Q: What does r²SCAN+rVV10 give for Li<sub>5</sub>NI<sub>2</sub> in Immm?
A: The volume is 20.0 Å³/atom.

Task: estimate the DFT-PBE result for ReO<sub>3</sub> in P4<sub>2</sub>/mnm.
Answer: enthalpy of formation -1.47 eV atom⁻¹
In the lab, ReO3 (Pm-3m) shows a formation enthalpy of -588.9 kJ/mol (298 K, Barin thermochemical tables).

Task: estimate the DFT-r2SCAN result for Hf<sub>3</sub>SiC<sub>2</sub> in P6<sub>3</sub>/mmc.
Answer: enthalpy of formation -0.95 eV atom⁻¹

Q: What does r²SCAN+rVV10 give for Cs2PSe5 in P-1?
A: The enthalpy of formation is -0.78 eV atom⁻¹.

Task: estimate the DFT-r2SCAN result for NaCaCd4 in F-43m.
Answer: volume 24.6 Å³/atom

Q: What does DFT-r2SCAN give for Cd(OH)2 in P-3m1?
A: The crystallographic density D<sub>x</sub> is 4.87 g/cc, the energy relative to competing phases is -23 meV atom⁻¹ and the E<sub>coh</sub> is 3.44 eV atom⁻¹.
As measured, Cd(OH)2 (P-3m1) has a density of 4790 kg/m³ (trigonal, 288 K).

Task: estimate the HSEsol result for Be<sub>4</sub>TeSe<sub>3</sub> in I-42m.
Answer: volume 18.0 Å³/atom

Task: estimate the DFT-r2SCAN result for K<sub>2</sub>CrVF<sub>6</sub> in Fm-3m.
Answer: calculated lowest direct bandgap 1.17 eV